At the HSE06 level, BaCaGaPd (R3m, No. 160) shows a calculated band gap of 0.0 eV. According to HSE06, AgRhSr2 (P4/mmm, No. 123) has a lowest optical phonon at the zone centre (negative if imaginary) of 68.66 cm⁻¹. At the optB88-vdW level, corundum-type dititanium trioxide (R-3c, No. 167) shows a density of states within about 0.4 eV of the Fermi level of 0.578 states/eV per atom. At the HSE06 level, Al3Pt5 (Cmmm, No. 65) shows a density of states within about 0.2 eV of the Fermi level of 0.238 states/eV per atom. According to PBEsol, Rh3ScY2 (P4/mmm, No. 123) has a bulk modulus of 131 GPa. At the PBEsol level, Ba3OS2Se2Si (Cm, No. 8) shows an energy of formation of -1.9 eV per atom. According to r2SCAN, zinc carbodiimide (I-42d, No. 122) has an energy of formation of -0.2 eV per atom. At the MACE-MPA-0 (machine-learned potential) level, ScZrRu2 (P4/mmm) shows a lowest optical phonon at the zone centre (negative if imaginary) of 122.0 cm⁻¹. According to PBEsol, NiRu2 (P-3m1, No. 164) has a volume of 13 Å³ per atom. According to PBEsol, MoNb6Sn (Pm-3, No. 200) (remark: doubtful) has a density of states within about 0.2 eV of the Fermi level of 0.670 states/eV per atom. At the PBEsol level, silver aluminum disulfide (P3m1, No. 156) shows an elastic constant C33 of 196.7 GPa, an elastic constant C44 of 24.16 GPa, a Poisson's ratio (Hill average) of 0.321, a longitudinal speed of sound in a polycrystal of 5.418 km/s, a transverse speed of sound in a polycrystal of 2.780 km/s and an elastic Debye temperature of 354.7 K. According to r2SCAN, GeN4SiSn (Imma, No. 74) has a mean electron mass of 0.33 electron masses. At the rVV10 level, gallium chloride (R-3, No. 148) (at 3 GPa) shows a calculated smallest direct gap of 3.383 eV. At the r2SCAN level, AlGa4NP3Sb (Cm, No. 8) shows a volume of 20 Å³ per atom. According to PBEsol, F6InNb (Fm-3m, No. 225) (remark: without LO-TO splitting) has a top optical phonon of 658 cm⁻¹. At the MACE-MPA-0 (machine-learned potential) level, AsCa2I (R3m, No. 160) shows a volume of 32 Å³ per atom. Measurements on AsCa2I (R-3m) find a volume of 31.10 Å³/atom (diffraction). At the r2SCAN+D4 level, HBr phase III (Cmc21) (at 1 GPa) shows a calculated smallest direct gap of 5.263 eV. At the HSE06 level, NbTiCN (R3m) (at 7.5 GPa) shows a calculated band gap of 0.0 eV. At the PET-OMat-S (machine-learned potential) level, AlBaPd2 (Pmmn, No. 59) shows a lowest optical phonon at the zone centre (negative if imaginary) of 55.11 cm⁻¹. According to PBEsol, GaTa2 (P63/mmc, No. 194) has a bulk modulus of 194 GPa. According to PBEsol, CsLaTe2 (R-3m, No. 166) (remark: without LO-TO splitting) has a top optical phonon of 140 cm⁻¹. At the r2SCANh level, Cd4HgSTe4 (R3m, No. 160) (+1.6% (0001) biaxial strain) shows a calculated band gap of 0.8 eV. At the HLE16 level, F6He2SrTi (Fm-3m, No. 225) shows a mean electronic relative permittivity of 1.914, a long-wavelength refractive index (mean over directions) of 1.383 and a birefringence (extraordinary less ordinary index) of 0.000. At the SG4 level, GePbSi6 (Cm, No. 8) shows a density of states within about 0.2 eV of the Fermi level of 0.076 states/eV per atom. According to PBEsol, Zn2SiO4 (I-42m) has an elastic constant C13 of 97.84 GPa, an elastic constant C33 of 129.9 GPa, an elastic constant C44 of 55.12 GPa, a Poisson's ratio (Hill average) of 0.352, a longitudinal speed of sound in a polycrystal of 6.026 km/s and a transverse speed of sound in a polycrystal of 2.879 km/s. According to PET-OMat-S (machine-learned potential), CdHgSe3Zn (Cc, No. 9) (-2% [010] uniaxial strain) has a lowest optical phonon at the zone centre (negative if imaginary) of 27.44 cm⁻¹. At the r2SCAN level, Al3CuMoNb (R3m, No. 160) shows an energy of formation of -0.4 eV per atom. According to PBEsol, Al2Cu3IrTa2 (P4mm, No. 99) has a lowest optical phonon at the zone centre (negative if imaginary) of 67.14 cm⁻¹, a resistivity from phonons at 300 K (in the basal plane) of 17.19 μΩ cm, a resistivity from phonons at 300 K (along c) of 44.35 μΩ cm, an electron-phonon coupling constant λ of 0.475 and an electrons' mean free path at 300 K of 6.885 nm. At the SevenNet-0 (machine-learned potential) level, Cu5Ni (P4/mmm, No. 123) (remark: without LO-TO splitting) shows a top optical phonon of 254 cm⁻¹. At the LDA level, body-centered tetragonal indium metal (uniaxial ε_[001] = +2%, ε_⊥ = 0) shows a resistivity times mean free path, ρλ (in the basal plane) of 7.808 10⁻¹⁶ Ω m² and a resistivity times mean free path, ρλ (along c) of 7.516 10⁻¹⁶ Ω m². According to PET-OMAD-S (machine-learned potential), AsAuIn2Te2 (I-4m2, No. 119) has a bulk modulus of 50 GPa. According to PBEsol, ClCsCuI (Cmcm, No. 63) has a transverse speed of sound in a polycrystal of 1.334 km/s and an elastic Debye temperature of 140.2 K.